First-principles data

Within DFT-PBEsol, Sr2Mg2Zn3AgSi4 (space group Cm, monoclinic) is found to have a density of states within about 0.4 eV of the Fermi level of 0.262 states/eV per atom and an energy of mixing from SrMgAg2Si2 and SrMgZn2Si2 in the P-3m1 structure of -1.781 meV/atom.
Within PET-OMat-S (machine-learned potential), Pt3Pd3Ag3In2Ga (space group Cmm2) is found to have a formation energy of -0.31 eV/atom.
Within vdW-DF3-opt1, Ta2N (tantalum nitride) (space group P-31m, trigonal) is found to have a theoretical band gap of 0.00 eV. In the lab, Ta2N (hexagonal, P63/mmc) shows a band gap of 0 eV (metallic, no gap).
Within DFT (r2SCAN), NaO3 (sodium oxide) (space group Imm2, orthorhombic) is found to have a lattice constant a of 3.067 Å, a lattice constant b of 5.431 Å, a lattice constant c of 5.916 Å, a density of 2.392 g/cm³ and a mean distance to the nearest neighbour of 1.599 Å. As measured, NaO3 (Imm2) has a = 3.507 Å (powder X-ray diffraction, on the paper's own axes).
Within DFT (r2SCAN), MnCo2Ge (space group Fm-3m) is found to have a lowest optical phonon at the zone centre (negative if imaginary) of 222.7 cm⁻¹.
Bi4Te4SeS (space group P2/m, monoclinic) was studied in rVV10, where its shear modulus (Hill average) equals 19.45 GPa, its Young's modulus (Hill average) equals 49.09 GPa, its highest zone-centre vibration of the computed cell equals 167.6 cm⁻¹, its energy of mixing from Bi2Te2Se and Bi2Te2S in the R-3m structure equals 2.362 meV/atom and its Poisson's ratio (Hill average) equals 0.262.
Within r2SCAN+D3(BJ), W4S6TeSe (space group Cm, monoclinic) (remark: doubtful) is found to have an electron effective mass of 0.55 m_e.
Within DFT-PBEsol, Ba3BrCl5 (space group Amm2, orthorhombic) (remark: doubtful) is found to have a hole mass (harmonic mean over directions) of 1.165 m_e.
Within DFT (r2SCAN), Zn3HgW2O8 (zinc mercury tungsten oxide) (space group P1, triclinic) is found to have an electron effective mass of 0.67 m_e.
Within PET-OMat-S (machine-learned potential), Pb4SnTe5 (lead tin telluride) (space group Immm, orthorhombic) is found to have a volume of 35.0 Å³/atom.
ZrMo3C4 (zirconium molybdenum carbide) (space group I4/mmm, tetragonal) was studied in DFT-PBEsol (remark: without LO-TO splitting), where its highest zone-center phonon equals 692 cm-1.
Ti2Rh (space group I4/mmm) was studied in mBEEF, where its theoretical band gap equals 0.00 eV. Measurements on Ti2Rh (phase not stated) find a band gap of 0 eV (a metal, no gap).
Within hybrid DFT (HSE06), the Nb-Ru-Mo compound Nb2RuMo (space group Pmmm, orthorhombic) is found to have a density of states within about 0.2 eV of the Fermi level of 0.482 states/eV per atom and a mean Fermi velocity of 5.836 10⁵ m/s.
Ni3In2Se2 (nickel indium selenide) (space group R-3m, rhombohedral) was studied in DFT (r2SCAN), where its volume equals 17.1 Å³/atom.
Ca3MgPNI2 (space group Pm, monoclinic) was studied in PET-MAD-S 1.6+D3(BJ) (machine-learned potential), where its lowest optical phonon at the zone centre (negative if imaginary) equals 57.09 cm⁻¹.
Within TASK, GaAl2B2N5 (space group Imm2, orthorhombic) is found to have an electron effective mass of 0.40 m_e.
SO2Cl2 (space group Fdd2, orthorhombic) (under 4 GPa) was studied in optB88-vdW, where its volume equals 17.3 Å³/atom.
Within EAM (force field), Pd2Ag2Al (space group I4/mmm) (+3% shear strain between [100] and [001]) (remark: without LO-TO splitting) is found to have a highest zone-center phonon of 285 cm-1.
Within DFT (LDA), Hf8Rh2AgAu (space group I4/mmm) (-3% biaxial strain in the (110) plane) is found to have a density of states within about 0.4 eV of the Fermi level of 0.618 states/eV per atom.
Within DFT-PBEsol, cubic BN ([110], [001] shear strain component = +3%) is found to have an energy relative to the unstrained cell of 7.519 meV/atom and a shear stress of 13.68 GPa.
Within PBEsol+D3, Ga2Si2O7 (space group C2/m, monoclinic) is found to have a volume of 10.4 Å³/atom.
Within PET-OMAD-S (machine-learned potential), VAs (space group I41md) (remark: without LO-TO splitting) is found to have a highest zone-center phonon of 323 cm-1.
GaVO4 (gallium vanadium oxide) (space group Cmcm, orthorhombic) was studied in DFT-PBEsol, where its transverse speed of sound in a polycrystal equals 3.612 km/s and its elastic Debye temperature equals 529.4 K.
Cd2Zn3Te5 (space group I-4m2) (on the lattice of Mg2Zn3Te5) was studied in B3PW91, where its theoretical band gap equals 2.16 eV. In the lab, Cd0.4Zn0.6Te (alloy, zincblende, F-43m) shows an optical gap of 1.7 eV (film, direct, thermally evaporated, annealed at 400 C in Ar, UV-VIS-NIR spectroscopy).
Bi2GeS (space group I-42d, tetragonal) was studied in hybrid DFT (HSE06), where its density of states within about 0.2 eV of the Fermi level equals 0.360 states/eV per atom.
Within DFT (r2SCAN), the V-Mn-Al compound VMnAl2 (space group F-43m, cubic) (-3% [110] uniaxial strain, lateral dimensions fixed) is found to have an energy relative to the unstrained cell of 11.24 meV/atom and a uniaxial stress, positive in tension of -9.868 GPa.
Within DFT-PBEsol, LaZr2Zn (space group P4/mmm) is found to have a density of states within about 0.2 eV of the Fermi level of 0.665 states/eV per atom, a mean Fermi velocity of 3.308 10⁵ m/s, a Drude plasma energy (mean over directions) of 3.467 eV, a Drude plasma energy (in the basal plane) of 3.738 eV, a Drude plasma energy (along c) of 2.848 eV and a resistivity times mean free path, ρλ (mean over directions) of 18.18 10⁻¹⁶ Ω m².
Hf4O (hafnium oxide) (space group Pm-3m, cubic) was studied in hybrid DFT (HSE06) (remark: doubtful: it includes the strain energy of another functional's geometry), where its formation energy equals -1.04 eV/atom.
ScHfTi2Sb2 (scandium hafnium titanium antimonide) (space group I4mm, tetragonal) was studied in hybrid DFT (HSE06), where its volume equals 20.3 Å³/atom.
Within PBEsol+D3(BJ), In2Ga3As3Sb2 (space group R3m, rhombohedral) is found to have a formation energy of -0.09 eV/atom.
Within AM05, the Co-In compound CoIn (space group Pm-3m, cubic) is found to have a theoretical band gap of 0.00 eV.
Within HISS, TaGeP (space group P4/nmm) (remark: without LO-TO splitting) is found to have a highest zone-center phonon of 388 cm-1.